Simulation summary

compound & space group & case & experimental value & method & cell volume per atom [Å3/atom] \\
\hline
HfO$_{2}$ & Pca2$_{1}$ & +1.5% biaxial strain in the (001) plane & unstrained HfO2 (P21/c): volume = 11.53 Å³/atom (diffraction) & PBE & 11.5 \\